Simulation summary

[HSE06 hybrid DFT] K2(BH4)Cl (P-4m2, #115): calculated smallest valence-to-conduction band separation at the same k-point = 7.06 eV
[HSE06 hybrid DFT] HfO2 (Pnma): calculated smallest valence-to-conduction band separation at the same k-point = 5.77 eV; vs experiment: HfO2 (monoclinic, P21/c): smallest direct gap = 5.61 eV (powder, 300 K, diffuse reflectance)
[r2SCAN+U] RaNiO3 (P6_3/mmc, #194): calculated smallest valence-to-conduction band separation at the same k-point = 1.93 eV
[HSE06 hybrid DFT] SrS7O22 (P1, #1): calculated smallest valence-to-conduction band separation at the same k-point = 6.97 eV
[HSE06 hybrid DFT] GaAlN2 (Pmn2_1, #31): calculated smallest valence-to-conduction band separation at the same k-point = 4.10 eV, mass per unit volume = 4.76 g/cc, energy relative to competing phases = 19 meV/atom
[HSE06 hybrid DFT] NaYMgSb2 (P3m1, #156): calculated smallest valence-to-conduction band separation at the same k-point = 1.83 eV
[HSE06 hybrid DFT] LiCu2TaTe4 (P-42m): calculated smallest valence-to-conduction band separation at the same k-point = 2.12 eV
[HSE06 hybrid DFT] calcite calcium carbonate: calculated smallest valence-to-conduction band separation at the same k-point = 7.32 eV
[HSE06 hybrid DFT] CaNbO2F3 (Cc, #9): calculated smallest valence-to-conduction band separation at the same k-point = 5.31 eV
[HSE06 hybrid DFT] Bi4SiO4(CO3)4 (I-42d, #122): calculated smallest valence-to-conduction band separation at the same k-point = 5.50 eV, mass per unit volume = 4.42 g/cc, energy relative to competing phases = 69 meV/atom
[HSE06 hybrid DFT] HfS2 (hafnium disulfide) (R-3m, #166): calculated smallest valence-to-conduction band separation at the same k-point = 2.96 eV
[HSE06 hybrid DFT] Cs2HgI2F2 (I4/mmm, #139): calculated smallest valence-to-conduction band separation at the same k-point = 3.26 eV